Computed values

At the RPBE level, CaFe4Sb12 (Im-3) shows a max. atomic spin moment ms of 0.665 μ_B.
At the vdW-DF level, MnTiO2Br2 (Pmm2) (+2% equibiaxial strain in (001), other strain components zero) shows a max. atomic spin moment ms of 4.464 μ_B.
At the PBE+U level, Ba2SrV6O18 (C222) shows a max. atomic spin moment ms of 0.000 μ_B.
According to PBE, AgCrTe2 (R3m) (ε_biax = +1% in the (0001) plane) has a max. atomic spin moment ms of 3.065 μ_B, an E(ε) − E(0) of 1.003 meV per atom and an average in-plane normal stress (+ tensile, − compressive) of 0.576 GPa.
At the HSE06 level, TiV2NbO8 (Pm) shows a max. atomic spin moment ms of 1.649 μ_B.
According to HSE06, CuGe2Pb3O6 (P4mm) (remark: doubtful: a missing or small moment may come from starting with too little spin, or none) has a max. atomic spin moment ms of 0.000 μ_B.
At the vdW-DF2 level, manganese bromide (P-3m1) (remark: not the ground state) shows a max. atomic spin moment ms of 4.654 μ_B. Experimentally, it has an ordered moment of 5 μB (CdI2 type, for Mn).
According to PBE, gadolinium aluminate (R-3c) (+1% uniaxial deformation along [1-100]) has a max. atomic spin moment ms of 6.779 μ_B. Measurements on unstrained GdAlO3 (Pnma) find an ordered moment of 6.1 μB (for Gd, below 0.83 of the Néel temperature, neutron diffraction).
According to r²SCAN, BiMn2NiO6 (Cmcm) has a max. atomic spin moment ms of 3.480 μ_B.
At the HSE06 level, a nanosheet of CrGaS2Cl2 (in the CrGaS2Br2 lattice) shows a max. atomic spin moment ms of 2.995 μ_B.
According to PBEsol0, orthorhombic PVO4 (Cmcm) (-2.4% uniaxial deformation along [100]) (remark: not the ground state) has a max. atomic spin moment ms of 1.534 μ_B. In the lab, PVO4 (Cmcm) shows an ordered moment of 0.8 μB (for V, at 2 K, by neutron diffraction, on a powder).
At the r²SCAN level, K5Cr8O16 (P-1) shows a max. atomic spin moment ms of 2.780 μ_B.